KPt2Se3 (space group R-3m) by DFT (PBE) -> net magnetic moment 0.00 μB per atom
OsSiTi (space group Pnma), spin-restricted by r2SCAN meta-GGA -> bulk modulus 225 GPa
TaRhSi (space group Pnma) by DFT (PBE) -> volume 14.8 Å³ per atom [experimental value: volume = 14.51 Å³/atom (diffraction)]
Ag5Fe3In2S10 (space group Pm) by r2SCAN meta-GGA -> largest atomic moment 3.46 μB, magnetisation 0.00 T, lead of parallel spins over the best other order -383 meV per magnetic atom